According to r2SCAN+rVV10, CLaMn (No. 134) has a largest site-resolved magnetic moment of 2.99 Bohr magnetons, a magnetic polarization J of 0.00 T, a magnitude of the spin polarization at the Fermi level of 0.00 % and a lowest energy among non-FM spin configurations, referenced to FM of -24 meV per magnetic atom. According to r2SCAN meta-GGA, CrHf$_7$O$_{32}$Zn$_{16}$ (No. 12) (remark: the magnetic order is undecided) has a largest site-resolved magnetic moment of 1.76 Bohr magnetons, a magnetic polarization J of 0.03 T and a lowest energy among non-FM spin configurations, referenced to FM of 0.0 meV per magnetic atom. At the r2SCAN+U level, CuO$_{12}$V$_5$ (No. 5) shows a largest site-resolved magnetic moment of 1.43 Bohr magnetons, a magnetic polarization J of 0.10 T and a lowest energy among non-FM spin configurations, referenced to FM of 2 meV per magnetic atom. According to r2SCAN+U, Sr16GeV7O32 (P-1) (remark: the magnetic order is undecided) has a largest site-resolved magnetic moment of 0.78 Bohr magnetons, a magnetic polarization J of 0.02 T and a lowest energy among non-FM spin configurations, referenced to FM of -5 meV per magnetic atom. At the r2SCAN+rVV10 level, Hg$_{24}$NbSe$_{32}$Zn$_7$ (No. 121) (remark: the magnetic order is undecided) shows a largest site-resolved magnetic moment of 1.08 Bohr magnetons, a magnetic polarization J of 0.01 T, a magnitude of the spin polarization at the Fermi level of 8 % and a lowest energy among non-FM spin configurations, referenced to FM of 0.0 meV per magnetic atom. According to r2SCAN meta-GGA, AuMn$_{31}$N$_{32}$ (No. 139) (remark: the magnetic order is undecided) has a largest site-resolved magnetic moment of 3.43 Bohr magnetons, a magnetic polarization J of 0.09 T and a magnitude of the spin polarization at the Fermi level of 11 %. According to r2SCAN+rVV10, MnB12S11O54 (P1) (remark: the magnetic order is undecided) has a largest site-resolved magnetic moment of 0.76 Bohr magnetons, a magnetic polarization J of 0.01 T and a lowest energy among non-FM spin configurations, referenced to FM of 0.0 meV per magnetic atom. According to r2SCAN meta-GGA, FeSiV$_6$ (No. 200) has a largest site-resolved magnetic moment of 1.51 Bohr magnetons, a magnetic polarization J of 0.00 T, a magnitude of the spin polarization at the Fermi level of 0.00 % and a lowest energy among non-FM spin configurations, referenced to FM of -5 meV per magnetic atom. According to r2SCANh, Sn7VO16 (C2) (remark: the magnetic order is undecided) has a largest site-resolved magnetic moment of 0.80 Bohr magnetons, a magnetic polarization J of 0.04 T and a lowest energy among non-FM spin configurations, referenced to FM of -1 meV per magnetic atom. According to r2SCAN meta-GGA, Ti$_2$N (dititanium nitride) (No. 63) has a largest site-resolved magnetic moment of 0.20 Bohr magnetons, a magnetic polarization J of 0.00 T, a magnitude of the spin polarization at the Fermi level of 0.00 % and a lowest energy among non-FM spin configurations, referenced to FM of -7 meV per magnetic atom. According to r2SCAN meta-GGA, Cu16MnGa15Se24S8 (P1) has a largest site-resolved magnetic moment of 4.07 Bohr magnetons, a magnetic polarization J of 0.04 T, a magnitude of the spin polarization at the Fermi level of 68 % and a lowest energy among non-FM spin configurations, referenced to FM of 6 meV per magnetic atom. At the r2SCAN meta-GGA level, O$_8$Ru$_3$Sr$_2$ (No. 12) shows a largest site-resolved magnetic moment of 1.06 Bohr magnetons, a magnetic polarization J of 0.00 T and a lowest energy among non-FM spin configurations, referenced to FM of -75 meV per magnetic atom. According to r2SCAN meta-GGA, Fe3HfO8 (Immm) has a largest site-resolved magnetic moment of 3.20 Bohr magnetons, a magnetic polarization J of 0.00 T and a lowest energy among non-FM spin configurations, referenced to FM of -102 meV per magnetic atom. At the r2SCAN+U level, Cu$_7$Lu$_{24}$MoO$_{48}$ (No. 1) (remark: the magnetic order is undecided) shows a largest site-resolved magnetic moment of 0.67 Bohr magnetons, a magnetic polarization J of 0.01 T and a lowest energy among non-FM spin configurations, referenced to FM of -1 meV per magnetic atom. At the r2SCAN meta-GGA level, FeIrZr (No. 74) shows a largest site-resolved magnetic moment of 2.79 Bohr magnetons, a magnetic polarization J of 0.00 T, a magnitude of the spin polarization at the Fermi level of 0.00 % and a lowest energy among non-FM spin configurations, referenced to FM of -10 meV per magnetic atom. At the r2SCAN+U level, Ba$_8$F$_{32}$HgNi$_7$ (No. 1) (remark: the magnetic order is undecided) shows a largest site-resolved magnetic moment of 1.73 Bohr magnetons, a magnetic polarization J of 0.03 T and a lowest energy among non-FM spin configurations, referenced to FM of -24 meV per magnetic atom. As measured, MnSb2O6 (P321) has an ordered moment of 4.12 μB (for Mn, 6 K, neutron powder diffraction) and a saturation moment per atom of 0.5444 μB (trigonal chiral layered, powder, in a saturating field, 2.4 K, pulsed-field magnetisation). According to r2SCAN+U, MnSb$_2$O$_6$ (manganese antimonate) (No. 150) (remark: the magnetic order is undecided) has a largest site-resolved magnetic moment of 4.23 Bohr magnetons, a magnetic polarization J of 0.18 T and a lowest energy among non-FM spin configurations, referenced to FM of -4 meV per magnetic atom. At the r2SCAN meta-GGA level, C$_2$Mg$_2$TiZr$_3$ (No. 156) (remark: the magnetic order is undecided) shows a largest site-resolved magnetic moment of 0.04 Bohr magnetons, a magnetic polarization J of 0.03 T and a magnitude of the spin polarization at the Fermi level of 18 %. According to r2SCAN+rVV10, FeSb2Se4 (R-3m) has a largest site-resolved magnetic moment of 3.38 Bohr magnetons and a magnetic polarization J of 0.00 T. According to r2SCAN meta-GGA, Cu$_{63}$W (No. 225) has a largest site-resolved magnetic moment of 0.52 Bohr magnetons, a magnetic polarization J of 0.02 T, a magnitude of the spin polarization at the Fermi level of 15 % and a lowest energy among non-FM spin configurations, referenced to FM of 20 meV per magnetic atom. Measurements on Co2SiO4 (Pnma) find an ordered moment of 3.9 μB (for Co, 4.2 K, Co1 (4a) site, neutron diffraction). According to r2SCAN meta-GGA, spinel cobalt orthosilicate (remark: the magnetic order is undecided) has a largest site-resolved magnetic moment of 2.56 Bohr magnetons. At the r2SCAN meta-GGA level, Mn$_3$NbPd$_{12}$ (No. 123) (remark: the magnetic order is undecided) shows a largest site-resolved magnetic moment of 4.21 Bohr magnetons, a magnetic polarization J of 0.69 T, a magnitude of the spin polarization at the Fermi level of 38 % and a lowest energy among non-FM spin configurations, referenced to FM of 4 meV per magnetic atom. At the r2SCAN meta-GGA level, Al$_{24}$MnO$_{48}$Y$_7$ (No. 1) (remark: the magnetic order is undecided) shows a largest site-resolved magnetic moment of 3.37 Bohr magnetons, a magnetic polarization J of 0.05 T and a lowest energy among non-FM spin configurations, referenced to FM of 0.0 meV per magnetic atom. At the r2SCAN meta-GGA level, Y4In2O (P21/m) (remark: the magnetic order is undecided) shows a largest site-resolved magnetic moment of 0.04 Bohr magnetons, a magnetic polarization J of 0.02 T and a magnitude of the spin polarization at the Fermi level of 32 %. According to r2SCAN+rVV10, Gd4PbSb2 (I-42d) has a largest site-resolved magnetic moment of 7.28 Bohr magnetons, a magnetic polarization J of 1.73 T, a magnitude of the spin polarization at the Fermi level of 100 % and a lowest energy among non-FM spin configurations, referenced to FM of 62 meV per magnetic atom. Experimentally, O3SrTc (Pnma) has an ordered moment of 2.13 μB (for Tc, at a low temperature). According to r2SCAN meta-GGA, O$_3$SrTc (No. 62) has a largest site-resolved magnetic moment of 1.50 Bohr magnetons, a magnetic polarization J of 0.00 T and a lowest energy among non-FM spin configurations, referenced to FM of -347 meV per magnetic atom. According to r2SCAN+U, Ba$_8$Cr$_7$F$_{40}$Pr (No. 1) (remark: 4f moments left out; the magnetic order is undecided) has a largest site-resolved magnetic moment of 2.38 Bohr magnetons, a magnetic polarization J of 0.04 T and a lowest energy among non-FM spin configurations, referenced to FM of -0.6 meV per magnetic atom. At the GGA-PBEsol level, Y3C2 (Fddd) shows a largest site-resolved magnetic moment of 0.06 Bohr magnetons, a magnetic polarization J of 0.11 T and a magnitude of the spin polarization at the Fermi level of 68 %. According to r2SCAN meta-GGA, GdO$_6$OsSr$_2$ (No. 12) has a largest site-resolved magnetic moment of 6.82 Bohr magnetons, a magnetic polarization J of 0.00 T and a lowest energy among non-FM spin configurations, referenced to FM of -41 meV per magnetic atom. According to r2SCAN meta-GGA, CrB-type GaLa has a largest site-resolved magnetic moment of 0.03 Bohr magnetons, a magnetic polarization J of 0.02 T and a magnitude of the spin polarization at the Fermi level of 42 %. At the r2SCAN meta-GGA level, GeHfV (No. 139) shows a largest site-resolved magnetic moment of 1.17 Bohr magnetons, a magnetic polarization J of 0.00 T, a magnitude of the spin polarization at the Fermi level of 0.00 % and a lowest energy among non-FM spin configurations, referenced to FM of -33 meV per magnetic atom. At the HSEsol level, Ag$_{24}$FeO$_{32}$Sb$_7$ (No. 1) (remark: the magnetic order is undecided) shows a largest site-resolved magnetic moment of 2.67 Bohr magnetons and a magnetic polarization J of 0.04 T.